First-principles data

- Al3 As2 P1 [Pmm2, orthorhombic]: PBEsol atomic volume 22.0 A^3/atom
- Au1 I2 Na3 [I4/mmm, tetragonal]: PET-MAD-S 1.6 (machine-learned potential) atomic volume 31.1 A^3/atom
- Ca2NiPd [Fm-3m]: LDA atomic volume 19.1 A^3/atom
- Pd5GaP [P4/mmm]: r²SCAN+rVV10+SOC atomic volume 14.6 A^3/atom
- N8 Ta7 W1 [P-3m1, trigonal]: r2SCAN atomic volume 10.6 A^3/atom
- Po2 S1 Se1 Zn4 [I-4, tetragonal], uniaxially strained by +2% along [110]: HSE06 atomic volume 26.5 A^3/atom
- Hg3 Se3 Te1 Zn1 [R3m, rhombohedral]: r2SCAN atomic volume 29.1 A^3/atom
- Lu1 Nb2 O8 Y1 [I-4, tetragonal]: r2SCAN atomic volume 12.1 A^3/atom
- cobaltite (CoAsS): PET-OMat-S+D3(BJ) (machine-learned potential) atomic volume 14.0 A^3/atom; vs observed: volume 14.51 Å³/atom (diffraction)
- Hf1 N1 Sc2 [Immm, orthorhombic]: PBEsol atomic volume 17.5 A^3/atom
- Pt5Ag [P4/mmm]: PET-OMat-S (machine-learned potential) atomic volume 15.9 A^3/atom
- As2 Ni1 Sr1 V1 [I-4m2, tetragonal]: PBEsol+U atomic volume 19.0 A^3/atom
- N4 Sn3 [R-3m, rhombohedral]: HSE06 atomic volume 13.2 A^3/atom
- Ag1 Pd1 Rh1 Zr1 [Pmmm, orthorhombic]: HSE06 atomic volume 16.2 A^3/atom
- Ta3Nb3As3Sb2P [C2], -0.75% biaxial strain in the (001) plane: BEEF-vdW atomic volume 18.5 A^3/atom
- alpha-TiBr3: r²SCAN+D3(BJ) atomic volume 28.1 A^3/atom; vs observed: volume 28.21 Å³/atom (diffraction)
- Cd2 Hg1 S4 Zn1 [P3m1, trigonal]: rMS-RPBEl atomic volume 24.7 A^3/atom
- cubic CaSiO3 perovskite [Pm-3m, cubic], uniaxially strained by +2% along [001]: LDA atomic volume 8.9 A^3/atom; vs observed: unstrained CaSiO3 (P-1): volume 13.23 Å³/atom (diffraction)
- MgZn2Se2Te [Imm2]: r2SCAN atomic volume 25.9 A^3/atom
- As1 Cu1 Li2 S4 [I-42m, tetragonal]: r2SCAN atomic volume 19.2 A^3/atom
- Cu3 Fr1 S2 [P-3m1, trigonal]: r²SCAN+SOC atomic volume 28.3 A^3/atom
- As1 In6 N1 P4 [P3m1, trigonal]: OFR2 atomic volume 24.1 A^3/atom
- C4 Ta5 Ti3 [Cm, monoclinic]: r²SCAN+SOC atomic volume 13.5 A^3/atom
- Cd2 La1 [P6/mmm, hexagonal]: PBEsol atomic volume 25.3 A^3/atom
- Ca3 S1 Te2 [I4/mmm, tetragonal]: PET-OMat-S (machine-learned potential) atomic volume 29.7 A^3/atom
- Cu1 O1 Sc2 [R3m, rhombohedral], (0001) plane strained biaxially by -1.5%: SevenNet-0 (machine-learned potential) atomic volume 13.7 A^3/atom
- Ag1 Sb1 Te1 [C2/m, monoclinic]: PET-OMat-S (machine-learned potential) atomic volume 29.5 A^3/atom
- W2Cu [P-3m1]: r2SCAN atomic volume 14.7 A^3/atom
- As2 La3 Sb1 [Immm, orthorhombic]: WC atomic volume 30.4 A^3/atom
- C40 CrSi2 [P6222], -1.2% uniaxial strain along [0001]: MS1 atomic volume 11.6 A^3/atom; vs observed: unstrained CrSi2 (P6422): volume 12.02 Å³/atom (diffraction)
- As2 Ti1 Zr1 [P-3m1, trigonal]: r²SCAN+D3(BJ) atomic volume 18.7 A^3/atom
- Al2 Ca1 Ni3 [P6/mmm, hexagonal], at 8 gigapascals: HSE06 atomic volume 14.1 A^3/atom